Computed values

According to DFT-r2SCAN, BaYCo₂O₅ in #51 has a volume of 12.5 Å³/atom. When it is measured, the volume is 12.52 Å³/atom (diffraction). At the DFT-r2SCAN level, NiBeSi in #216 shows a volume of 11.8 Å³/atom. At the DFT-PBE level, Li2SrCl4 in Ama2 shows a volume of 23.8 Å³/atom. At the r2SCAN+rVV10 level, Gd₂NBr₂ in #156 shows a volume of 23.1 Å³/atom. At the DFT-r2SCAN level, Cs₂AgCuCl₅ in #123 shows a volume of 29.8 Å³/atom. According to r2SCAN+D4, MoO₃-II in #11 has a volume of 12.6 Å³/atom. As measured, MoO3 (Pnma) has a volume of 12.69 Å³/atom (diffraction). According to DFT-r2SCAN, LiFeS₂ in #1 has a volume of 19.9 Å³/atom. At the DFT-r2SCAN level, RbMg2Mn2As3 in P4mm shows a volume of 24.5 Å³/atom. At the DFT-PBE level, MnPd₂Zn in #139 shows a volume of 14.6 Å³/atom. According to DFT-r2SCAN, ThIrH₅ in #26 has a volume of 9.6 Å³/atom. At the DFT-r2SCAN level, CeOs₅B₃ in #6 shows a volume of 13.2 Å³/atom. According to DFT-PBE, EuGa₂Te₄ in #97 has a volume of 32.7 Å³/atom. According to DFT-r2SCAN, beta-InSe has a volume of 30.9 Å³/atom. According to DFT-PBEsol, CrNbN in #129 has a volume of 10.9 Å³/atom. Experiment gives it a volume of 11.36 Å³/atom (diffraction). At the DFT-r2SCAN level, Mo2FeSi2 in P4/mbm shows a volume of 13.6 Å³/atom. According to optB86b-vdW, LiAuI₄ in #14 has a volume of 34.6 Å³/atom. In experiments on it, the volume is 33.09 Å³/atom (diffraction). At the DFT-r2SCAN level, RaBaReO₄ in #107 shows a volume of 16.1 Å³/atom. According to DFT-r2SCAN, RbSn2Cl5 in I4/mcm has a volume of 29.6 Å³/atom. According to r2SCAN+U, FePdTeO₆ in #149 has a volume of 11.3 Å³/atom. At the DFT-r2SCAN level, NbOs₂Ir in #63 (non-spin-polarized) shows a volume of 14.8 Å³/atom. At the r2SCAN+rVV10 level, Cs₂SnBr₂Cl₂ in #139 shows a volume of 38.7 Å³/atom. At the DFT-r2SCAN level, GdRuBe₄ in #187 shows a volume of 13.1 Å³/atom. According to r2SCANh, Li3Y2AsP2 in R3m has a volume of 18.2 Å³/atom. At the DFT-r2SCAN level, TiTcSi₂ in #26 shows a volume of 13.8 Å³/atom. According to DFT-r2SCAN, Sc2Co3RuSi4 in P-4m2 has a volume of 14.0 Å³/atom. According to r2SCAN+rVV10, Sb₂TeI in #166 has a volume of 35.9 Å³/atom. At the DFT-PBE level, Bi₂SnTe₄ in #166 shows a volume of 35.2 Å³/atom. At the DFT-r2SCAN level, CaLaReO₆ in #41 shows a volume of 15.4 Å³/atom. At the r2SCAN+U level, Ca₂Fe₂O₅ in #55 shows a volume of 11.9 Å³/atom. When Ca2Fe2O5 (Pnma) is measured, the volume is 12.38 Å³/atom (diffraction). At the DFT-r2SCAN level, Cs2Mn3Ag14 in R-3m shows a volume of 21.0 Å³/atom. According to DFT-r2SCAN, ordered Mg₂Ge₀.₅Si₀.₅ in #123 has a volume of 21.4 Å³/atom. At the HSEsol level, CsTlCa₂Br₆ in #225 shows a volume of 35.5 Å³/atom.